First-principles data

| formula | symmetry | system | method | result | lab value |
|---|---|---|---|---|---|
| WTi2 | P-3m1, no. 164 | - | DFT-HSE06 | calculated bandgap 0.00 eV | - |
| ZrGe2C3 | Imm2, no. 44 | in the unit cell of ZrSi2C3 | DFT-PBEsol | calculated bandgap 0.56 eV | - |
| SeICl | P1, no. 1 | - | HSE06+D3 | volume per atom 39.3 Å³ per atom | - |
| LaSi2NbO8 | I-4, no. 82 | - | DFT-PBEsol | calculated bandgap 2.47 eV | - |
| YLaLi2Se4 | P2/m, no. 10 | - | MACE-MPA-0 (machine-learned potential) | volume per atom 24.8 Å³ per atom | - |
| hexagonal TiB2 | - | +2.4% isotropic strain within the (10-10) plane | HSEsol | volume per atom 8.6 Å³ per atom | unstrained TiB2 (P6/mmm): volume = 8.59 Å³/atom (diffraction) |
| Hf4CN2 | I4/mmm, no. 139 | - | r2SCAN+SOC | volume per atom 13.5 Å³ per atom | - |
| BiSbV2O8 | P2, no. 3 | +4.5% isotropic strain within the (100) plane | DFT-PBEsol | volume per atom 17.4 Å³ per atom | - |
| CaSiO3 | Imma, no. 74 | - | DFT-PBEsol | calculated smallest direct gap 4.178 eV | - |
| Sc3SeS2 | Cmcm | - | r2SCAN+rVV10 | calculated bandgap 0.00 eV | - |
| ordered PtSi1.5Ge0.5 | Pm, no. 6 | - | DFT (LDA) | density of states N(E) averaged over approximately EF ± 0.4 eV 0.339 states/eV per atom | - |
| ordered ZnS0.6Te0.4 | C2, no. 5 | +3% axial strain along [010] at fixed cross-section | DFT-PBEsol | lowest zone-centre optic mode frequency (negative when imaginary) 73.07 cm⁻¹ | - |
| H3OCl | R3m, no. 160 | - | HSE06+D3 | ω_max(Γ) of the simulation cell 3097 cm⁻¹ | - |
| Nb3Ta4 | P6/mmm, no. 191 | - | DFT (LDA) | volume per atom 17.6 Å³ per atom | - |
| Ga4Co3Fe | P4/mmm, no. 123 | - | DFT-PBEsol | B0 201 GPa | - |
| VZrSb | I4/mmm, no. 139 | - | SevenNet-l3i5 (machine-learned potential) | elastic constant C44 46.55 GPa; νH 0.350; longitudinal wave speed cL in a polycrystal 5.250 km s⁻¹; polycrystalline shear wave velocity 2.521 km s⁻¹; ΘD (elastic) 313.4 K | - |